Calculated properties

Task: estimate the PBEsol result for PtPdCo2Ge4 (space group Pm, No. 6).
Answer: calculated band gap 0.00 eV

Task: estimate the rev-vdW-DF2 result for ZrCuPb (space group P63/mmc, No. 194) (+2.4% biaxial strain in the (0001) plane).
Answer: calculated band gap 0.00 eV

Q: What does HSE03 give for B20 cobalt monogermanide (at 5 GPa)?
A: The calculated band gap is 0.00 eV.
Measurements on CoGe (P213) at ambient pressure find a band gap of 0 eV (metallic, no gap).

Task: estimate the HSE06 result for a 2D slab of GeSnS2Se2 (on the lattice of ZrSnS2Se2).
Answer: calculated band gap 1.07 eV

Q: What does HSE06@PBE give for Li2TaSbO6 (space group R3) (at 9 GPa)?
A: The calculated band gap is 5.02 eV.

Q: What does TPSS give for TiSi3C4 (space group P3m1) (+1.6% biaxial strain in the (0001) plane)?
A: The calculated band gap is 0.93 eV.

Task: estimate the PBE0 result for ScYGaN3 (space group Cm, No. 8).
Answer: calculated band gap 3.52 eV

Q: What does PBE give for Ni8GeSi3 (space group Pm, No. 6) (-2.4% uniaxial strain along [001])?
A: The calculated band gap is 0.00 eV.

Q: What does r2SCAN give for Ag5CuSn6 (space group P-3m1, No. 164) (-1.5% biaxial strain in the (0001) plane)?
A: The calculated band gap is 0.00 eV.

Task: estimate the HSEsol result for Al2NP (space group P3m1) (at 15 GPa).
Answer: calculated band gap 0.20 eV

Task: estimate the LDA result for FeSi-type RuSi (space group P213).
Answer: calculated band gap 0.21 eV
As measured, it has a band gap of 0.31 eV (activated resistivity).

Task: estimate the r2SCAN result for HfSnSi2O8 (space group I-4m2) (-3.6% biaxial strain in the (001) plane).
Answer: calculated band gap 3.71 eV

Task: estimate the r²SCAN+rVV10 result for Ga4TeSe3 (space group P3m1, No. 156) (+1.6% biaxial strain in the (0001) plane).
Answer: calculated band gap 0.50 eV

Task: estimate the r²SCAN+rVV10 result for ZrTi3Si3Ge (space group Pm, No. 6) (+1.2% biaxial strain in the (001) plane).
Answer: calculated band gap 0.00 eV

Q: What does HSE06 give for Ti4PdPt3Sn4 (space group P-43m) (+4.5% shear strain between [110] and [001])?
A: The calculated band gap is 0.96 eV.

Q: What does HSE06@PBE give for AlBN2 (space group P3m1) (-1.6% biaxial strain in the (0001) plane)?
A: The calculated band gap is 5.30 eV.